Computed values

PET-MAD-S 1.6 (machine-learned potential) predicts that cubic PtSTe [F4̄3m] has a cell volume per atom of 25.0 Å³ per atom. DFT (PBE) gives monoclinic HfO2 [P21/c] (+3% uniaxial strain along [100]) (remark: doubtful) a shortest O–neighbor distance in the first coordination shell of 2.073 Å. GW (G0W0@PBE) predicts that tetragonal RbCaInP₂ [P4̄m2] (+2.4% isotropic strain within the (001) plane) has a calculated minimum vertical band gap of 1.523 eV. DFT (PBE) gives hexagonal TiMoN₂ [P6₃/mmc] an elastic stiffness coefficient c33 of 743.7 GPa, an elastic stiffness coefficient c44 of 214.2 GPa, a Poisson's ratio (Voigt–Reuss–Hill average) of 0.224, a speed of sound (longitudinal, polycrystalline) of 8.984 km/s, a transverse elastic wave velocity in the polycrystal of 5.357 km/s and a Debye temperature from elastic wave velocities of 822.0 K. r2SCAN meta-GGA predicts that monoclinic Ti₂V₂Si₃Ge [Pm] (+2.4% strain along [100], no Poisson relaxation) has a DOS near E_F (about ±0.2 eV) of 0.644 states/eV per atom, a strain energy per atom of 7.528 meV atom⁻¹ and a tension-positive uniaxial stress of 7.021 GPa. GFN1-xTB (tight binding) predicts that tetragonal Pb₅STe₄ [I4/mmm] ((001) plane strained biaxially by +1.5%, remaining dimensions unchanged) has a strain energy per atom of 10.16 meV atom⁻¹ and a half-trace of the in-plane stress tensor (compression negative) of 3.699 GPa. r2SCAN+D3(BJ) gives monoclinic Mo₂SSe₂Te [Pm] (-3% strain applied along the [010] axis) a cell parameter a of 5.784 Å, a cell length b of 3.224 Å, a c lattice constant of 13.26 Å, a crystallographic density D_x of 6.844 g cm⁻³, a mean nearest-neighbour distance of 2.506 Å and a shortest S–neighbor distance in the first coordination shell of 2.403 Å. rigid-ion Morse (force field) gives BaAl2TiO6 [R32] (remark: without LO-TO splitting) a highest-frequency Γ mode without LO–TO splitting of 847 cm-1. DFT (PBEsol) predicts that trigonal IrNi₃Si₂ [P3̄m1] has a DOS near E_F (about ±0.2 eV) of 0.407 states/eV per atom. DFT (PBEsol) gives monoclinic AsB₃O₆ [C2] (+3% strain along [001], no Poisson relaxation) a strain energy per atom of 5.104 meV atom⁻¹, a tension-positive uniaxial stress of 5.197 GPa and a reciprocal of the direction-averaged inverse hole effective mass of 3.175 m_e. r2SCAN meta-GGA gives B2 LaTe a speed of sound (longitudinal, polycrystalline) of 3.678 km/s, a transverse elastic wave velocity in the polycrystal of 1.963 km/s and a Debye temperature from elastic wave velocities of 208.6 K. Experiment gives LaTe (Fm-3m) a Debye temperature of 175 K (calorimetric, low-temperature specific heat). AM05 gives zinc-blende CdTe [F-43m] (+1.2% uniaxial strain along [001]) a cell volume per atom of 34.8 Å³ per atom. Experimentally, unstrained CdTe (F-43m) has a volume of 34.01 Å³/atom (diffraction). DFT (PBE) gives tetragonal LaLuAl₂O₆ [I4̄2m] (pressure: 6 GPa) a lowest zone-center optical phonon frequency (negative if imaginary) of -146.7 cm-1. DFT (PBEsol) gives spinel LiTi₂O₄ [Fd3̄m] ((001) plane strained biaxially by +1.5%, remaining dimensions unchanged) a DOS near E_F (about ±0.4 eV) of 0.341 states/eV per atom, a strain energy per atom of 3.972 meV atom⁻¹ and a half-trace of the in-plane stress tensor (compression negative) of 4.435 GPa. PET-MAD-S 1.6 (machine-learned potential) predicts that In2NP [P3m1] (+3% shear strain between [1-100] and [0001]) has a lowest zone-center optical phonon frequency (negative if imaginary) of 69.94 cm-1. rev-vdW-DF2 gives trigonal Sn₄C₃Ge [P3m1] a cell parameter a of 3.708 Å, a c lattice constant of 12.77 Å, a crystallographic density D_x of 6.375 g cm⁻³, a mean nearest-neighbour distance of 2.260 Å, a shortest C–neighbor distance in the first coordination shell of 2.203 Å and a maximum first-shell bond length around carbon of 2.250 Å.